NiPd3GeSi3 [Pm] | optB88-vdW | calculated band gap: 0.00 eV
In4GaAs5 [Cm] | PET-OMAD-S (machine-learned potential) | volume: 27.1 Å³ per atom
TiZr3Se8 [Pmm2] | PBE+U | electron effective mass: 0.15 electron masses
Zn4PbS5 [I-4m2], on the lattice of CdZn4S5 | B3LYP | calculated band gap: 2.39 eV
Sc2AlInN4 [Pmm2] | GGA-PBEsol | lattice constant a: 3.138 Å | lattice constant b: 4.472 Å | lattice constant c: 6.223 Å | density: 5.471 g/cm³ | mean distance to the nearest neighbour: 2.168 Å
Sc2Ba3O6 [I4/mmm], on the lattice of Ba3In2O6 | GGA-PBEsol | mean distance to the nearest neighbour: 2.226 Å | mean distance from the Sc site to its 5 nearest neighbours: 2.091 Å
FeZrP [Pnma] | GGA-PBE | volume: 14.0 Å³ per atom
NiPdGeSi [Pmc21], -2.4% uniaxial strain along [100] | DFT-LDA | calculated band gap: 0.00 eV
alpha-magnesium antimonide, -2.25% biaxial strain in the (0001) plane | GGA-PBEsol | lowest optical phonon at the zone centre (negative if imaginary): 79.78 cm⁻¹
GeSi5N8 [I-4], +0.75% biaxial strain in the (100) plane | HSE06@PBE | calculated smallest direct gap: 5.137 eV
W2Si3C5 [P3m1] | revTPSS | density of states within about 0.2 eV of the Fermi level: 0.346 states/eV per atom
AgBr, sheet | r2SCAN+D3(BJ) | electron affinity: 4.39 eV
MnRb3Ge2O7 [C2/c] | r2SCAN meta-GGA | largest spin moment on one atom: 3.640 μB
Ga2Th [P6/mmm], +0.75% biaxial strain in the (0001) plane | r2SCAN meta-GGA | lowest optical phonon at the zone centre (negative if imaginary): 30.72 cm⁻¹
PtCoFe [Imm2] | EAM (force field) | volume: 12.1 Å³ per atom
OsGe [P213], on the lattice of OsSi | GGA-PBEsol (remark: without LO-TO splitting) | highest zone-center phonon: 338 cm⁻¹
PdNi [Pm-3m], at 1.5 GPa | PBEsol+SOC | magnetic moment: 0.45 μB per atom
InScN2 [R-3m], +3% biaxial strain in the (10-10) plane | GGA-PBEsol (remark: doubtful) | energy relative to the unstrained cell: 23.87 meV/atom
rocksalt scandium nitride [Fm-3m], +3.6% biaxial strain in the (001) plane, other dimensions held | WC | calculated band gap: 0.00 eV; vs experimental value: unstrained ScN (Fm-3m): band gap 0.9 eV
Zn5S4Se [R3m] | PBE+D3 | electron effective mass: 0.17 electron masses
vacancy-ordered double perovskite rubidium hexachlorostannate | r2SCAN meta-GGA | volume: 29.0 Å³ per atom; vs experimental value: volume 28.94 Å³/atom (diffraction)
PbGe7 [P3m1] | r2SCAN meta-GGA | density of states within about 0.2 eV of the Fermi level: 0.112 states/eV per atom
ZnCd3Se4 [Cm] | MACE-MPA-0 (machine-learned potential) | bulk modulus: 43 GPa
Ti4GeC3 [P-43m] | PET-MAD-S 1.6 (machine-learned potential) | longitudinal speed of sound in a polycrystal: 6.285 km/s | transverse speed of sound in a polycrystal: 2.213 km/s | elastic Debye temperature: 302.1 K
AlGaN2 [P3m1] | GW (G0W0@LDA) | calculated smallest direct gap: 4.135 eV
TiW3S4Se4 [P-6m2] | DFT-LDA | density of states within about 0.4 eV of the Fermi level: 0.218 states/eV per atom
iron(III) tantalate [F222], -1.6% uniaxial strain along [100] | GGA-PBEsol | lattice constant a: 5.396 Å | lattice constant b: 5.397 Å | lattice constant c: 10.02 Å | density: 6.848 g/cm³ | mean distance to the nearest neighbour: 1.954 Å | shortest distance from Fe to its first shell of neighbours: 1.956 Å
CdInAlO4 [R3m], on the lattice of MgInAlO4 | GGA-PBE | mean distance to the nearest neighbour: 1.933 Å | mean distance from the Cd site to its 4 nearest neighbours: 2.097 Å
ZrO2 [Pca21], -1% biaxial strain in the (001) plane | GGA-PBE | calculated band gap: 3.73 eV; vs experimental value: unstrained ZrO2 (phase not stated): band gap 5.8 eV
BiFeO3 [R3c] | PW91 (remark: not the ground state) | density of states within about 0.2 eV of the Fermi level: 0.605 states/eV per atom | spin polarisation near the Fermi level: -64.52 % | largest spin moment on one atom: 2.764 μB; vs experimental value: ordered moment 3.7 μB (perovskite, for Fe, neutron diffraction)
W4SeS7 [Cm] | r2SCAN+D3(BJ) | shortest distance from Se to its first shell of neighbours: 2.522 Å | longest distance from Se to its first shell of neighbours: 2.526 Å
WC-type NbN [P-6m2], +0.75% biaxial strain in the (0001) plane | SevenNet-0 (machine-learned potential) | lowest optical phonon at the zone centre (negative if imaginary): 475.3 cm⁻¹